Calculated properties

DFT (PBEsol) gives LuPb2AsO6 (P4/mmm) (at 20 GPa) an average volume per atom of 12.0 Å^3/atom.
Experiment gives In11 Ni6 Pr5 (Cmmm) a volume of 21.25 Å³/atom (diffraction). DFT (PBE) predicts that In11 Ni6 Pr5 (No. 65) has an average volume per atom of 21.9 Å^3/atom.
DFT (PBE) gives ordered Cd₀.₅Zn₀.₅Te (No. 25) (+1.5% biaxial strain in the (001) plane) an average volume per atom of 33.2 Å^3/atom.
PBE+D3(BJ) gives Ga1 Se1 Te1 Tl1 (No. 187) an average volume per atom of 30.5 Å^3/atom.